Computed values

| crystal | symmetry | system | functional | mean atomic volume [Å3/atom] | experiment |
|---|---|---|---|---|---|
| tetragonal NaAuCl$_2$ | P4/mmm | - | r2SCAN | 21.4 | - |
| trigonal BiSbTe$_3$ | P3m1 | at 2 GPa | r2SCAN+D3(BJ) | 32.0 | - |
| orthorhombic Co$_5$Pd | Amm2 | - | MEAM (force field) | 11.9 | - |
| Ba3SrNb2O9 | P-3m1 | +1% uniaxial strain along [0001] | PET-MAD-S 1.6 (machine-learned potential) | 15.7 | unstrained Ba3SrNb2O9 (P63/mmc): volume = 16.33 Å³/atom (diffraction) |
| tetragonal Na$_3$V$_6$N$_{11}$ | P4bm | - | PBEsol | 13.8 | - |
| tetragonal CaBi$_2$Pb | P4/mmm | +1% uniaxial strain along [100] | LDA | 28.5 | - |
| orthorhombic BiP$_3$Se$_2$Te$_4$ | Imm2 | - | PBEsol | 24.4 | - |
| trigonal GaAlP$_2$ | P3m1 | at 2 GPa | PBEsol | 19.8 | - |